First-principles data

In the lab, bulk TiSi2 (Fddd) shows a band gap of 0 eV (a metal, no gap). When the (001) surface of C54 titanium disilicide (8.5 Å thin film) is calculated with LDA, the calculated band gap is 0.0 eV.

We ran HSE06@PBE on the (100) surface of tetragonal ordered AlP₀.₂As₀.₈ in I-4 (17.8 Å thin film) and found that its calculated band gap is 0.8 eV.

We ran LDA on the (11-20) surface of rhombohedral In₅NAs₄ in R3m (4.2 Å thin film) and found that its calculated band gap is 1.4 eV.

When rhombohedral Cd₂Zn₂TeSe₃ in R3m is calculated with PW91, the calculated band gap is 0.0 eV.

We ran PBE on monoclinic InGa₂AlO₆ in Cm and found that its calculated band gap is 2.3 eV.

We ran PBE on orthorhombic strontium zirconate (SrZrO₃) in Pnma and found that its calculated band gap is 3.7 eV.

When monoclinic Bi₂GaSbTe₆ in Cm is calculated with HSE06, the calculated band gap is 0.5 eV.

As measured, bulk NaSbO3 (ilmenite, R-3) has a band gap of 3.6 eV. When the (11-20) surface of ilmenite NaSbO3 in R-3 (5.3 Å film) is calculated with HSE06@PBE, the calculated band gap is 4.0 eV.

As measured, C (Fd-3m) has a band gap of 5.5 eV (diamond, 300 K). We ran GW (G0W0 from PBE) on cubic carbon (C) in Fd-3m and found that its calculated band gap is 5.4 eV.

In the lab, Ga1.5Al0.5O3 (alloy, monoclinic beta, C2/m) shows a band gap of 5.15 eV (film, XPS energy loss onset). We ran WC on monoclinic ordered Ga₁.₅Al₀.₅O₃ in Cm and found that its calculated band gap is 2.7 eV.

We ran PBE on monoclinic SnGeSiN₄ in P2₁/m and found that its calculated band gap is 1.8 eV.

When CrWMo2O12 in P4 is calculated with B3LYP (remark: doubtful: the step to a band edge, which was taken from another method's bands, may not hold here), the calculated band gap is 0.2 eV.

We ran PBEsol on the (11-20) surface of trigonal ordered Ge₀.₇₅Sn₀.₂₅ in P3m1 (6.2 Å layer with hydrogen surface passivation) and found that its calculated band gap is 1.7 eV.

Experiment gives WSeS (P3m1) an optical gap of 1.84 eV (film, 1 layer, photoluminescence band centre). When WSeS in C2/m is calculated with r2SCAN+D3(BJ), the calculated band gap is 1.1 eV.

When rhombohedral BiAlO₃ in R3c is calculated with HSE06, the calculated band gap is 4.1 eV.

When the (11-20) surface of Al2CTe in R3m (7.3 Å film) is calculated with HSE06, the calculated band gap is 1.5 eV.